Calculated properties

compound, space group, system, method, result, experiment
monoclinic NiCo2As2Cl2, Cm, -, PBE, heat of formation -0.1 eV/atom, -
tetragonal SnZrSi2O8, I-4m2, lattice parameters set to SnGeSi2O8 values, PBEsol, total (electronic + ionic) dielectric constant 12, -
tetragonal NiSn3P4, I-42m, under 4 GPa, MACE-MPA-0 (machine-learned potential), mean atomic volume 22 Å³ per atom, -
tetragonal KMgSb, P4/nmm, -, LDA, single-crystal elastic constant C33 43.35 GPa; single-crystal elastic constant C44 12.17 GPa; ν (Hill average) 0.252; longitudinal wave velocity of the polycrystalline aggregate 3.856 km/s; polycrystalline transverse sound velocity 2.221 km/s; Debye temperature derived from elastic moduli 236.6 K, -
tetragonal Rb2CsScF6, I4/m, "+2.4% biaxial strain in (110), no Poisson relaxation", PBEsol, strain energy per atom 4.638 meV atom⁻¹; mean in-plane stress (negative in compression) 1.819 GPa, -
rhombohedral Zr2NO, R-3m, under 7.5 GPa, SevenNet-l3i5 (machine-learned potential), mean atomic volume 12 Å³ per atom, -
orthorhombic MgNi2P, Pnma, uniaxial strain ε = -0.5% along [001], PBEsol, a-axis lattice constant 6.396 Å; lattice constant b 6.285 Å; c-axis length 4.946 Å; D_calc 5.769 g/cm³; avg. NN distance r_NN 2.318 Å; d_min(Ni–first shell) 2.226 Å, "MgNi2P (Pnma): a = 6.477, b = 6.364, c = 5.001 Å (Guinier X-ray powder diffraction, on the paper's own axes)"
defect chalcopyrite CdGa2Se4, I-4, -1% biaxial strain in the (001) plane, PBEsol, theoretical lowest direct band-gap energy E_dir 1.260 eV, "unstrained CdGa2Se4 (thiogallate, I-4): smallest direct gap 2.32 eV (300 K, allowed transition, optical)"
cubic TaMo3C4, Pm-3m, -, rVV10, bulk modulus B 313 GPa, -
tetragonal ordered InTe0.5Se0.5, P4/mmm, under 1.5 GPa, r2SCAN, mean atomic volume 25 Å³ per atom, -
tetragonal ordered Cd0.5Zn0.5Te, P-4m2, -, HSE06@PBE, theoretical E_g 1.5 eV, -
BaCdF2Cl2, R-3m, -, SevenNet-l3i5 (machine-learned potential), heat of formation -2.2 eV/atom, -
hexagonal LiCl, P6_3/mmc, -, PBEsol, theoretical E_g 5.1 eV, "LiCl (NaCl structure, Fm-3m): band gap 9.5 eV (approximate value)"
tetragonal KLaTi2O6, P4/mmm, strained +3.6% in shear between [100] and [001], WC, average electron effective mass 0.61 m_0, -
cubic Sc2PtZn, Fm-3m, -, PET-OMAD-S (machine-learned potential), lowest ω_opt(Γ) (< 0 if imaginary) 74.19 cm-1, -
trigonal ZnSiN2, P3m1, -, PBE, lowest ω_opt(Γ) (< 0 if imaginary) 163.3 cm-1, -